DFT results

monoclinic ordered Sn0.5Ge0.5Se2 (space group C2/m, #12) was studied in PBE+D3(BJ), where its formation energy equals -0.25 eV/atom.
Within r2SCAN+rVV10, Ca2PbO4 (space group Pbam) is found to have a formation energy of -2.43 eV/atom.
MgCd5SSe2Te3 (space group Cm) was studied in PET-OMAD-S (machine-learned potential), where its formation energy equals -0.55 eV/atom.
Within MACE-MPA-0 (machine-learned potential), Pb3SnTe3S (space group P4/mmm) is found to have a formation energy of -0.37 eV/atom.
A sheet of SnO (space group Pmn21) (1 layer) was studied in SCAN (remark: doubtful: it includes the strain energy of another functional's geometry), where its formation energy equals -1.29 eV/atom.
Within LDA, cubic AuIn2 (space group Fm-3m, #225) (remark: doubtful: it includes the strain energy of another functional's geometry) is found to have a formation energy of -0.25 eV/atom. Experiment gives AuIn2 (Fm-3m) a formation enthalpy of -18 kcal/mol (298.15 K).
Within r2SCAN+rVV10, CoNiSi4 (space group R-3m) (remark: doubtful: it includes the strain energy of another functional's geometry) is found to have a formation energy of -0.44 eV/atom.
Within r²SCAN, cubic ordered Al0.75In0.25 (space group Pm-3m, #221) (remark: doubtful: it includes the strain energy of another functional's geometry) is found to have a formation energy of 0.18 eV/atom.
Within PW91, wurtzite magnesium telluride (space group P6_3mc, #186) (remark: doubtful: it includes the strain energy of another functional's geometry) is found to have a formation energy of -0.91 eV/atom. When it is measured, the formation enthalpy is -208 kJ/mol (powder, tabulated experimental enthalpy).
Within LDA, monoclinic In3Ga3TeSe5 (space group Pm, #6) (remark: doubtful: it includes the strain energy of another functional's geometry) is found to have a formation energy of -0.36 eV/atom.
triclinic Na2Mn3O7 (space group P-1, #2) was studied in PBE+rVV10L (remark: doubtful: it includes the strain energy of another functional's geometry), where its formation energy equals -1.82 eV/atom.
orthorhombic ordered HfNi4As1.5P0.5 (space group Amm2, #38) was studied in PBEsol, where its formation energy equals -0.63 eV/atom.
Within SCAN, cubic LiCd (space group Fd-3m, #227) (remark: doubtful: it includes the strain energy of another functional's geometry) is found to have a formation energy of -0.30 eV/atom.
Si3GeO8 (space group Immm) was studied in SevenNet-0 (machine-learned potential), where its formation energy equals -2.38 eV/atom.
rhombohedral Ti3HfCN3 (space group R3m, #160) was studied in PET-OMat-S (machine-learned potential), where its formation energy equals -1.56 eV/atom.
Within LDA, cubic ScGa (space group Pm-3m, #221) (remark: doubtful: it includes the strain energy of another functional's geometry) is found to have a formation energy of -0.64 eV/atom.
Within PBE, triclinic Ga2Se2S (space group P1, #1) is found to have a formation energy of -0.61 eV/atom.
Within r²SCAN, rhombohedral CdZn5O6 (space group R3, #146) (remark: doubtful: it includes the strain energy of another functional's geometry) is found to have a formation energy of -1.57 eV/atom.
Within PBE, cubic CsKTeCl6 (space group F-43m, #216) is found to have a formation energy of -1.31 eV/atom.
monoclinic barium bismuthate (space group C2/m, #12) was studied in r²SCAN, where its formation energy equals -1.99 eV/atom.
triclinic TlTiAsSe5 (space group P-1, #2) was studied in r²SCAN (remark: doubtful: it includes the strain energy of another functional's geometry), where its formation energy equals -0.59 eV/atom.
tetragonal ordered Ge0.5Si0.5O2 (space group I4_1md, #109) was studied in PBEsol, where its formation energy equals -2.24 eV/atom.
Within PET-OMAD-S (machine-learned potential), hexagonal rubidium antimonide is found to have a formation energy of -0.37 eV/atom.
monoclinic Bi5Sb3Te3Se3 (space group Cm, #8) was studied in PBE, where its formation energy equals -0.17 eV/atom.